Compound, Symmetry, System, Method, Remark, Result, experiment
h-BN, P63/mmc, -, HSE06@PBE, -, computed smallest direct gap 4.855 eV, "BN (hexagonal (layered), P63/mmc): smallest direct gap 6.42 eV (film, 300 K, photocurrent excitation spectroscopy)"
Rb2HgF4, I4/mmm, at 1 GPa, HSE06@PBE, -, computed smallest direct gap 5.315 eV, -
HgSc2S4, P-42m, -, DFT-PBE, -, computed smallest direct gap 1.587 eV, -
ZrS2, -, two-dimensional (2D) nanosheet, DFT-r2SCAN, -, computed smallest direct gap 2.033 eV, -
Ge3Si7, Cm, -1.2% uniaxial strain along [100], HSE06@PBE, -, computed smallest direct gap 1.360 eV, -
SnGeSe2, -, "two-dimensional (2D) nanosheet, in-plane uniaxial ε = +3.2%, ⊥ shortest lattice translation", GLLB-SC, "doubtful: the k-points may have missed a band edge, or a crossing of bands", computed smallest direct gap 1.798 eV, -
MoSeTe, P-6m2, -, MS2, -, computed smallest direct gap 0.606 eV, -
NiPS3, C2/m, under biaxial strain of -0.5% in the (001) plane, DFT-HSE06, -, computed smallest direct gap 2.987 eV; largest spin moment on one atom 1.490 μB, "unstrained NiPS3 (monoclinic layered honeycomb, C2/m): ordered moment 1.05 μB (for Ni, quoted from earlier experiment); unstrained NiPS3 (monoclinic, C2/m): band gap 1.6 eV (approximate)"